According to r²SCAN+rVV10, monoclinic PbBrCl3 (#12) (remark: without LO-TO splitting) has a highest Γ-point phonon frequency of 296 1/cm.
At the r2SCAN meta-GGA level, tetragonal SrLaPd2H4 (#123) shows a formation energy of -0.61 eV/atom.
At the optB86b-vdW level, trigonal Li2Ag3H (#164) shows a magnetization M of 0.00 Bohr magnetons per atom.
According to r²SCAN with spin-orbit coupling, monoclinic Hg3Ga2Te5Br2 (#5) has a conduction-band-edge spin splitting calculated with r²SCAN of 7 meV, a r²SCAN conduction-band-edge Rashba constant of 0.34 eV Å, a fraction of the CBM spin texture along a single axis (r2SCAN) of 64 %, a r2SCAN overall share of conduction-band-edge spins along a single axis of 64 % and a valence-band-edge valley splitting calculated with r²SCAN of 0.000 meV.
At the r²SCAN+rVV10 level, trigonal YCuTe2 (#156) shows a CBM effective mass of 0.55 m_0.
According to a calculation of effective masses (r²SCAN on HSE06's structure, without spin-orbit coupling), rhombohedral Pb3GeS4 (#160) has a direction-averaged hole mass of 0.32 m_0, an electron density-of-states effective mass of 0.20 m_0, a lightest principal electron mass of 0.20 m_0, a heaviest principal electron mass of 0.23 m_0, a CB to CB+1 separation ΔE at the CBM k-point of 0.54 eV and a hole DOS mass of 0.31 m_0.
At the r2SCAN meta-GGA level, orthorhombic K4SrSi3O9 (#40) shows a magnetization M of 0.00 Bohr magnetons per atom.
According to a learned potential, quasi-harmonic to first order, on a structure that the potential relaxed and DFT didn't, Cu2ZnGa (Pnma) has an orientationally averaged coefficient of linear thermal expansion α at room temperature from a machine-learned interatomic potential of 19.7 ppm/K, a MLIP-predicted mode-averaged Gruneisen parameter at room temperature of 2.21, a MLIP-predicted isochoric thermal pressure coefficient at room temperature of 6.73 MPa/K, an a-axis CTE at room temperature (MLIP) of 22.7 ppm/K, a linear thermal expansivity parallel to b at room temperature (machine-learned force field) of 15.0 ppm/K and an αc (300 K, MLIP) of 21.3 ppm/K.
According to r2SCAN meta-GGA, cubic TlBi (#221) has a formation energy of 0.12 eV/atom.
According to GGA-PBE, hexagonal Ba3NTe (#194) has a majority-minus-minority spin polarisation of the current of 23 % and a plasma frequency ratio (largest/intermediate) of 1.0.
According to r2SCAN meta-GGA, orthorhombic TiCu2 (#63) has a volume of 13.1 Å³ per atom.
At the isotropic Eliashberg theory in PBEsol level, PdGaSb (F-43m) shows an isotropic Eliashberg Tc of 1.0 K.
According to GGA-PBEsol, cubic Mg2PtCd (#225) has a formation energy of -0.48 eV/atom.
At the PET-MAD, quasi-harmonic to first order, on a structure that the potential relaxed and DFT didn't level, cubic PaRhPb (#216) shows an orientationally averaged coefficient of linear thermal expansion α at room temperature from a machine-learned interatomic potential of 10.4 ppm/K, a mean linear thermal expansion coefficient from 300 to 1000 K predicted by a machine-learning potential of 10.5 ppm/K, a MLIP-predicted mode-averaged Gruneisen parameter at room temperature of 2.15, a MLIP-predicted isochoric thermal pressure coefficient at room temperature of 3.59 MPa/K, an a-axis CTE at room temperature (MLIP) of 10.4 ppm/K and a linear thermal expansivity parallel to b at room temperature (machine-learned force field) of 10.4 ppm/K.
At the HSE06 hybrid DFT level, tetragonal K2SnI6 (#87) shows a theoretical bandgap energy of 1.39 eV.
At the HSE06 hybrid DFT level, rhombohedral KClF2 (#166) shows a formation energy of -1.70 eV/atom.
According to HSE06 hybrid DFT, tetragonal CaAu2O4 (#88) has a formation energy of -1.02 eV/atom.
At the HSE06+D3 level, Ruddlesden-Popper Ba2ZrO4 shows a theoretical lowest direct bandgap of 4.84 eV, a density ρ of 6.25 g/cm3 and a decomposition energy (negative if stable) of -7 meV/atom.
At the rev-vdW-DF2 level, TlPm2I2 (R-3m) shows a volume of 35.2 Å³ per atom.
At the r2SCAN meta-GGA level, tetragonal lithium sodium sulfate (#82) shows a volume of 13.4 Å³ per atom. Experimentally, NaLiSO4 (P31c) has a volume of 11.83 Å³/atom (296 K, diffraction).
At the r²SCAN, Reuss's bound at 300 K level, tetragonal strontium disulfide (#127) shows a r2SCAN Reuss-averaged bulk modulus at room temperature of 49 GPa.
According to r²SCAN+rVV10, tetragonal Rb3Mg2H7 (#139) has a volume of 15.5 Å³ per atom.
At the r2SCAN meta-GGA level, rhombohedral sodium metavanadate (#161) shows a density ρ of 3.78 g/cm3, a decomposition energy (negative if stable) of 64 meV/atom and a cohesive energy (E_coh) of 5.29 eV/atom. Experimentally, NaVO3 (β, metamunirite, Pnma) has a density of 2.877 g/cm³ (synthetic, specific gravity).
According to HSE06 with spin-orbit coupling, MoTe4I (P-1) has a ΔEg (smallest vertical gap minus band gap, HSE06 with SOC) of 0.19 eV and a spin–orbit lowering of the HSE06 gap Eg of 0.05 eV.
At the r²SCAN+rVV10, from the optical spectrum level, Y3Sn2Ge3 (Cmcm) (wavelength: 633, thickness: 10) shows a Drude plasma frequency of 3.76 eV.
According to HSE06, of the electrons alone, at long wavelengths, monoclinic tricalcium tungstate (#14) has a birefringence δ of 0.033 and a refr. index of 1.948.
According to r²SCAN, for the best-conducting or the mean polarisation, trigonal CaY2S3 (#164) has a lowest plasmon energy (best-conducting or mean polarization) of 2.57 eV.
According to r2SCAN meta-GGA, hexagonal MgSc6S8 (#186) has a formation energy of -2.10 eV/atom.
According to r2SCAN meta-GGA, trigonal Rh3BeZnSi (#156) has a line resistivity at 8 nm linewidth and 300 K (square cross-section, r2SCAN) of 18.5 μΩ cm.
At the phonons alone in PBEsol, at 300 K level, tetragonal Hf2P3Se (#99) shows a 300 K mean free path of conduction electrons of 6.5 nm.
At the r²SCAN+rVV10 level, rhombohedral InRhF6 (#148) shows a formation energy of -2.31 eV/atom.
According to GGA-PBEsol, hexagonal LiYPt2As2 (#194) has a logarithmic average phonon frequency ω_log of 10.1 meV, a defect-free London length λL of 53 nm, a coherence length ξ of the defect-free superconductor of 221 nm, a superconducting gap variation over the Fermi surface of 67 % and a λ⟨ω²⟩ of 123 meV².